First-principles data

Calculations on Al2Ta5C3 (No. 166) with DFT (PBE) yield a heat of formation of -0.59 eV atom⁻¹.
Calculations on Sn4GeS5Se5 (P3m1) (-4.5% biaxial strain in the (0001) plane) with PBEsol+D3 yield a computed band gap Eg of 0.00 eV.
Measurements on SrPd2As2 (I4/mmm) find a band gap of 0 eV (a metal, no gap). With revPBE, we obtain for SrPd2As2 (I4/mmm) a computed band gap Eg of 0.00 eV.
With PBE+D3(BJ), we obtain for Mg3H4O5 (No. 164) a lattice parameter a of 3.090 Å, a cell length c of 11.88 Å, a ρ of 2.653 g/cm³, an average nearest-neighbor distance ⟨dNN⟩ of 1.344 Å, a minimum first-shell coordination distance d_min of O of 0.969 Å and a longest O–X distance (X = first-shell neighbor) of 2.157 Å.
As measured, unstrained GaP (zincblende, F-43m) has an electron mass of 0.35 m_e. With WC, we obtain for wurtzite GaP (P63mc) (+0.5% uniaxial strain along [1-100]) a me* of 0.17 m_0.
With PET-MAD-S 1.6+D3(BJ) (machine-learned potential), we obtain for AgHF2 (No. 166) a mean atomic volume of 13.6 A^3/atom.
Calculations on KMgHBr2 (Pmmm) with DFT (PBEsol) yield an orientationally averaged effective hole mass (harmonic average) of 1.484 m_0, a G_VRH of 17.46 GPa, a VRH-averaged elastic modulus E of 43.76 GPa, a Poisson's ratio νH in the Hill approximation of 0.253 and a vL (polycrystal) of 4.018 km/s.
With GFN1-xTB (tight binding), we obtain for WTiS3Se (No. 156) a G_VRH of 22.36 GPa, a VRH-averaged elastic modulus E of 59.18 GPa, an elastic constant C11 of 149.9 GPa, an elastic constant C12 of 43.06 GPa, an elastic constant C13 of 18.27 GPa and an elastic constant C33 of 77.99 GPa.
With vdW-DF-C09, we obtain for YH2F (No. 123) a computed Eg^dir of 2.466 eV.
Calculations on MgKSb (No. 129) ((110) plane strained biaxially by -1.5%) with HSE06@PBE yield a computed Eg^dir of 1.933 eV.
With DFT-LDA, we obtain for HfTiSi2 (P21/m) (+1% uniaxial strain along [010]) a longest Hf–X distance (X = first-shell neighbor) of 2.788 Å and an average transverse strain of -0.288 %.
Calculations on PbZnSe2 (P3m1) with rev-vdW-DF2 (remark: doubtful) yield a me* of 0.41 m_0.
With SevenNet-l3i5+D3(BJ) (machine-learned potential), we obtain for Be2YN2Cl (P-6m2) a G_VRH of 52.45 GPa, a VRH-averaged elastic modulus E of 139.8 GPa, an elastic constant C11 of 202.3 GPa, an elastic constant C12 of 131.8 GPa, an elastic constant C13 of 45.16 GPa and an elastic constant C33 of 425.8 GPa.
Calculations on a two-dimensional crystal of ordered Sn0.5Ge0.5S2 (uniaxially strained in-plane by +1%, normal to a shortest lattice vector) with DFT (PBE) yield an in-plane lateral strain of -0.252 %.
With rev-vdW-DF2, we obtain for ordered MoS0.75Te1.25 (No. 8) (ε_[100] = -1.5%, uniaxial) a computed Eg^dir of 0.289 eV.
Calculations on Al2B3N2P3 (Cm) (+3% uniaxial strain along [010]) with vdW-DF-cx yield a computed band gap Eg of 0.00 eV.
With PW91, we obtain for Al4NiPt3 (No. 146) (remark: doubtful) a near-Fermi-level density of states (DOS, window half-width ≈ 0.2 eV) of 0.194 states/eV per atom.
With rVV10, we obtain for AgNO2 (No. 44) (ε_[100] = -1.2%, uniaxial) an orientationally averaged effective hole mass (harmonic average) of 1.648 m_0, a strain energy per atom of 0.118 meV/atom and a stress along the uniaxial loading direction (positive for tension) of -0.232 GPa.
Calculations on Cs6CoZnCl10 (I-42m) with PET-OMat-S (machine-learned potential) yield a bulk modulus B of 11 GPa.
With AM05, we obtain for LiSbZr2O6 (No. 123) (remark: doubtful) an orientationally averaged effective hole mass (harmonic average) of 1.664 m_0.
With DFT-LDA, we obtain for Bi6AlIn5 (No. 115) (remark: without LO-TO splitting) a highest-frequency Γ mode without LO–TO splitting of 187 cm^-1.
With DFT-LDA, we obtain for Sb2Te3 (No. 166) ((0001) plane strained biaxially by -4.5%) a lowest zone-centre optic mode frequency (negative when imaginary) of 50.19 cm^-1.
With DFT (PBEsol), we obtain for ordered PbS0.5Se0.5 (No. 123) (ε_[001] = +2%, uniaxial) a lowest zone-centre optic mode frequency (negative when imaginary) of -46.81 cm^-1.
Calculations on PdAg2Ge (No. 156) (pressurized to 5 GPa) with DFT (PBE) yield a mean atomic volume of 16.5 A^3/atom.